First-principles data

We ran rVV10 on monoclinic Ta2VCo2Cu (space group C2/m, monoclinic) and found that its calculated bandgap is 0.00 eV.
When orthorhombic IrAgIn2 (space group Pmmm, orthorhombic) is calculated with DFT-PBEsol, the Poisson's ratio from the Hill-averaged bulk and shear moduli is 0.390, the longitudinal wave speed cL in a polycrystal is 3.649 km/s, the polycrystalline shear wave velocity is 1.547 km/s and the elastic-constant Debye temperature TD is 199.2 K.
When trigonal TaTiSi2C4 (space group P3m1, trigonal) is calculated with MACE-MPA-0 (machine-learned potential), the elastic constant C44 is 57.98 GPa, the Poisson's ratio from the Hill-averaged bulk and shear moduli is 0.301, the longitudinal wave speed cL in a polycrystal is 6.957 km/s, the polycrystalline shear wave velocity is 3.710 km/s and the elastic-constant Debye temperature TD is 536.9 K.
We ran r2SCAN0 on BaAl2Si2O8 (space group P-3) and found that its calculated bandgap is 7.78 eV.
When γ-indium monoselenide (external pressure of 3 GPa) is calculated with HSE06+D3(BJ), the average volume per atom is 26.1 A^3/atom.
When 2H-WS2 (space group P63/mmc) (at 6 GPa) is calculated with HSE06+D3(BJ), the calculated min. direct gap is 2.372 eV. In experiments on WS2 (P63/mmc) at ambient pressure, the smallest direct gap is 1.98 eV (300 K, A exciton transition energy, exciton binding not added).
We ran DFT (LDA) on cubic CoCu4In (space group F-43m, cubic) (remark: not the ground state) and found that its magnetization M is 0.13 μ_B/atom.
We ran DFT-HSE06 on Pt2Mo-type VNi2 (+1.6% (010) biaxial strain) and found that its DOS within ~0.2 eV of EF is 0.620 states/eV per atom, its average vF is 4.811 10⁵ m/s, its E_strained − E_unstrained is 3.591 meV per atom and its average in-plane stress (tensile positive) is 3.030 GPa.
When rhombohedral zinc cyanamide (space group R-3m, rhombohedral) is calculated with PET-OMat-S (machine-learned potential), the average volume per atom is 11.0 A^3/atom. Measurements on ZnCN2 (I-42d) find a volume of 13.16 Å³/atom (293 K, diffraction).
We ran SCAN+rVV10 on monoclinic HfTeSe (space group C2/m, monoclinic) and found that its DOS within ~0.2 eV of EF is 0.073 states/eV per atom.
When HfZr2Cu (space group P4/mmm) (+1.6% biaxial strain in the (001) plane, other dimensions held) is calculated with optB88-vdW, the DOS within ~0.2 eV of EF is 0.889 states/eV per atom, the average vF is 2.848 10⁵ m/s, the E_strained − E_unstrained is 8.004 meV per atom and the average in-plane stress (tensile positive) is 3.747 GPa.
When orthorhombic BaSrCdSb2 (space group Cmc2_1, orthorhombic) is calculated with DFT-r2SCAN, the electron effective mass m* is 0.28 m_0.
When rhombohedral Cs2AuBr (space group R-3m, rhombohedral) is calculated with WC, the calculated min. direct gap is 3.268 eV.
When orthorhombic Sc3SeP2 (space group Immm, orthorhombic) is calculated with DFT-HSE06, the ΔHf is -1.81 eV per atom.
We ran HISS on Ba2Rh2Zn (space group R-3m) (-2.4% biaxial strain in the (0001) plane) and found that its DOS within ~0.2 eV of EF is 0.423 states/eV per atom, its E_strained − E_unstrained is 3.559 meV per atom and its average in-plane stress (tensile positive) is -0.462 GPa.
When Ca4BiTe2Br (space group I4/mmm) is calculated with r2SCAN+D3(BJ), the directionally averaged hole effective mass (harmonic mean) is 0.491 m_0.
We ran DFT-PBEsol on hexagonal LiLuAg (space group P-62m, hexagonal) and found that its DOS within ~0.4 eV of EF is 0.754 states/eV per atom, its G_Hill is 14.80 GPa, its isotropic Young's modulus in the Voigt–Reuss–Hill (VRH) scheme is 40.83 GPa, its elastic constant C11 is 73.07 GPa, its elastic constant C12 is 40.83 GPa and its elastic constant C13 is 52.87 GPa.
When trigonal Ga4B2As3Sb3 (space group P3m1, trigonal) (+1.5% (0001) biaxial strain) is calculated with B1WC, the average volume per atom is 22.6 A^3/atom.
When tetragonal Ti4WCo5 (space group P4/mmm, tetragonal) is calculated with DFT-r2SCAN (remark: doubtful), the spin polarisation in the vicinity of the Fermi level is 41.13 %.
We ran Stillinger-Weber (force field) on rhombohedral Cd2Zn2SeTe3 (space group R3m, rhombohedral) and found that its G_Hill is 22.19 GPa, its isotropic Young's modulus in the Voigt–Reuss–Hill (VRH) scheme is 57.94 GPa, its elastic constant C11 is 83.55 GPa, its elastic constant C12 is 35.43 GPa, its elastic constant C13 is 31.93 GPa and its elastic constant C33 is 81.71 GPa.
When orthorhombic Mg3Zn2Se2Te3 (space group Imm2, orthorhombic) is calculated with DFT-PBEsol, the calculated bandgap is 1.60 eV.
When trigonal ordered In0.5Al0.5P (space group P3m1, trigonal) (-1.5% (0001) biaxial strain) is calculated with PBEsol+D3(BJ), the calculated bandgap is 1.21 eV. Experimentally, In0.5Al0.5P (zincblende random alloy, F-43m) has a smallest direct gap of 2.6 eV (film, low-temperature optical absorption).
When Ca3Pd2 (space group Immm) is calculated with DFT-HSE06, the average volume per atom is 26.3 A^3/atom.
When orthorhombic CoPt3O6 (space group Cmmm, orthorhombic) is calculated with DFT-HSE06 (remark: not the ground state), the largest atomic spin magnetic moment is 2.743 μB.